{"compound": "CrSO4", "space_group": "C2/c, monoclinic", "method": "r²SCAN", "photon energy at which the absorption coefficient reaches 10 μm⁻¹ [eV]": 5.359, "R(589 nm) [%]": 7.268, "refractive index at 589 nm": 1.738, "extinction coefficient at 589 nm": 0.000, "refractive index at 193 nm": 1.857, "extinction coefficient at 193 nm": 0.262}
{"compound": "Rh4Ni", "space_group": "R-3m", "method": "PBEsol", "volume per atom [Å³ per atom]": 13.0}
{"compound": "Sn5STe4", "space_group": "Imm2, orthorhombic", "system": "-1.5% biaxial strain in the (100) plane", "method": "PBEsol", "elastic strain energy [meV atom⁻¹]": 3.899, "average of the two in-plane principal stresses (tension taken as positive) [GPa]": -1.414}
{"compound": "K2NbVS4", "space_group": "P-6m2, hexagonal", "method": "TASK", "orientationally averaged effective hole mass (harmonic average) [mₑ]": 0.806}
{"compound": "VGe", "space_group": "P213, cubic", "method": "PBEsol", "Voigt-Reuss-Hill Poisson ratio ν_VRH": 0.286, "longitudinal wave speed cL in a polycrystal [km s⁻¹]": 6.237, "shear sound speed (polycrystalline) [km s⁻¹]": 3.415, "Debye characteristic temperature from elastic data [K]": 470.9}
{"compound": "MgMnSn", "space_group": "P4/nmm, tetragonal", "system": "spins ferromagnetic", "method": "v2-sregTM", "theoretical VBM–CBM gap [eV]": 0.00}
{"compound": "LaScPd2InGa", "space_group": "P2/m, monoclinic", "method": "r²SCAN", "average DOS within approximately ±0.4 eV of the Fermi level [states/eV per atom]": 0.647}
{"compound": "GaB4AsSb4", "space_group": "Cm, monoclinic", "system": "-3.6% biaxial strain in the (001) plane", "method": "r²SCAN", "longest As–neighbour distance in the first coordination sphere [Å]": 2.154, "out-of-plane strain normal to (001) [%]": 2.214}
{"compound": "NaCaInF6", "space_group": "P3, trigonal", "method": "PET-MAD-S 1.6 (machine-learned potential)", "volume per atom [Å³ per atom]": 11.5}
{"compound": "C44H34N2O6", "space_group": "P-1", "method": "LDA", "remark": "doubtful: it includes the strain energy of another functional's geometry", "enthalpy of formation [eV/atom]": -0.20}
{"compound": "epsilon-iron monosilicide", "space_group": "P213, cubic", "measured": "smallest direct gap 0.07 eV (cubic FeSi (B20), single crystal, 7 K, spectroscopic ellipsometry)", "method": "PBE0", "theoretical min. direct gap [eV]": 1.972}
{"compound": "Ir7Sn", "space_group": "Fm-3m, cubic", "method": "LAK", "remark": "doubtful: it includes the strain energy of another functional's geometry", "enthalpy of formation [eV/atom]": 0.02}